Experimentally, In2Te5 (phase not stated) has a formation enthalpy of -0.2838 eV/atom.
Q: What does PET-MAD-S 1.6 (machine-learned potential) give for In<sub>2</sub>Te<sub>5</sub> (diindium pentatelluride) (I4/m)?
A: The enthalpy of formation is -0.34 eV/atom.

Task: estimate the r²SCAN+rVV10 result for a neutral vacancy on the Se sublattice (V<sub>Se</sub>) (site 2 of 3) in Bi<sub>2</sub>Sb<sub>2</sub>S<sub>3</sub>Se<sub>3</sub> (Cm) (30-atom simulation cell, with respect to the elemental phases) (remark: doubtful: it includes the strain energy of another functional's geometry).
Answer: formation enthalpy 1.66 eV

Q: What does DFT (PBE) give for FeNi<sub>2</sub> (110) (I4/mmm) (film thickness 3.6 Å) (remark: doubtful)?
A: The degree of spin polarisation around E<sub>F</sub> is -65.91 %.

In the lab, bulk TlI (Cmcm) shows a band gap of 2.8 eV.
Q: What does hybrid DFT (HSE06) give for NaCl-type thallium iodide (001) (film thickness 14.2 Å)?
A: The calculated smallest valence-to-conduction band gap at the same k-point is 3.234 eV.

Q: What does DFT (PBEsol) give for wurtzite-derived magnesium germanium nitride (010) (film thickness 13.3 Å)?
A: The γ<sub>surf</sub> is 1.80 J/m2.

Q: What does MACE-MPA-0+D3(BJ) (machine-learned potential) give for HfZrN2S (Cm)?
A: The V/N is 13.9 Å3/atom.

As measured, InSe (layered, R3m) has an electron affinity of 4.45 eV (few layers).
Task: estimate the HSE06@PBE result for the (001) surface of InSe (indium monoselenide) (Pnnm) (film thickness 8.3 Å).
Answer: conduction band minimum below the vacuum level 3.94 eV

Task: estimate the DFT (PBEsol) result for LaYTa2O8 (P2).
Answer: V/N 12.8 Å3/atom